r2SCAN shifted to the HSE06 gap run on barysilite-type Pb3Si2O7 finished: ordinary refractive index at 589 nm = 2.03, refractive index nc at 589 nm = 2.02 [observed: refractive index = 2.07 (barysilite, at 589 nm, in the basal plane), refractive index = 2.05 (barysilite, at 589 nm, along c)]
r2SCAN shifted to the HSE06 gap run on tetragonal lead zirconate [No. 99] finished: ordinary refractive index at 589 nm = 2.38, refractive index nc at 589 nm = 2.36 [observed: PbZrO3 (Pbam): refractive index = 2.2 (at 589 nm, greatest principal value), refractive index = 2.18 (at 589 nm, middle principal value)]
r2SCAN+rVV10 shifted to the HSE06 gap run on FrAg3S2 [P-3m1] finished: ordinary refractive index at 589 nm = 2.41, refractive index nc at 589 nm = 2.24
r2SCAN shifted to the HSE06 gap run on orthorhombic zinc monoantimonide [No. 61] finished: index of refraction along a at a wavelength of 589 nm = 7.60, index of refraction for b-polarized light (589 nm) = 5.38, refractive index nc at 589 nm = 5.32 [observed: refractive index = 4.3 (single crystal, along c, polarised mid-infrared interference fringes)]